Q: What does rSCAN give for a sheet of CdI2?
A: The calculated maximum gap around the Fermi energy is 2.873 eV and the calculated HOMO-LUMO gap is 2.873 eV.

Q: What does HSE06 hybrid DFT give for rhombohedral InAlPSb in R3m, #160?
A: The calculated maximum gap around the Fermi energy is 0.968 eV and the calculated HOMO-LUMO gap is 0.968 eV.

Task: estimate the DFT (PBE) result for tetragonal BiSi2NbO8 in I-4m2, #119.
Answer: calculated maximum gap around the Fermi energy 1.081 eV and calculated HOMO-LUMO gap 1.081 eV

Task: estimate the PBE0@PBE result for neutral antisite selenium on the sulfur sublattice (next to 2 Pd and 1 S) in triclinic PtPdSe2S2 in P-1, #2 (24-site supercell).
Answer: calculated maximum gap around the Fermi energy 1.677 eV and calculated HOMO-LUMO gap 1.677 eV

Task: estimate the DFT (PBE) result for a neutral O vacancy (site 1 of 3) in HfTi3O8 in Immm (36-atom cell).
Answer: calculated maximum gap around the Fermi energy 2.354 eV and calculated HOMO-LUMO gap 0.000 eV

Q: What does HSE06 hybrid DFT give for trigonal Cd3SSeTe in P3m1, #156?
A: The calculated maximum gap around the Fermi energy is 0.877 eV and the calculated HOMO-LUMO gap is 0.877 eV.

Q: What does GFN1-xTB (tight binding) give for Se substituting for S (site 3 of 4) in WMo3S8 in Pmm2 (1 in 16) (remark: doubtful: it relaxed to a cell whose proportions differ from the given one's by over 8%)?
A: The calculated maximum gap around the Fermi energy is 0.943 eV and the calculated HOMO-LUMO gap is 0.943 eV.

As measured, undoped SiO2 (phase not stated) has a band gap of 9.0 eV (indirect).
Task: estimate the HSE06@PBE result for a neutral O vacancy in alpha-cristobalite SiO2 in P41212 (24-atom cell).
Answer: calculated maximum gap around the Fermi energy 6.960 eV and calculated HOMO-LUMO gap 6.960 eV

Measurements on Se (P3221) find a band gap of 1.87 eV (trigonal).
Q: What does LDA (VWN) give for gray selenium (Se)?
A: The calculated maximum gap around the Fermi energy is 0.373 eV and the calculated HOMO-LUMO gap is 0.373 eV.

As measured, HfO2 (phase not stated) has a band gap of 6.0 eV (gate dielectric).
Task: estimate the DFT (PBEsol) result for tetragonal HfO2.
Answer: calculated maximum gap around the Fermi energy 4.636 eV and calculated HOMO-LUMO gap 4.636 eV

Experimentally, undoped LiO (P63/mmc) has an optical gap of 3.0 eV (powder, 295 K, UV/Vis diffuse reflectance).
Q: What does DFT (PBE) give for Cl substituting for O (site 2 of 2) in LiO in P-62m (1 in 18)?
A: The calculated maximum gap around the Fermi energy is 2.096 eV and the calculated HOMO-LUMO gap is 0.000 eV.

Task: estimate the HSE06@PBE result for trigonal ordered MoS1.25Se0.75 in P3m1, #156.
Answer: calculated maximum gap around the Fermi energy 1.012 eV and calculated HOMO-LUMO gap 1.012 eV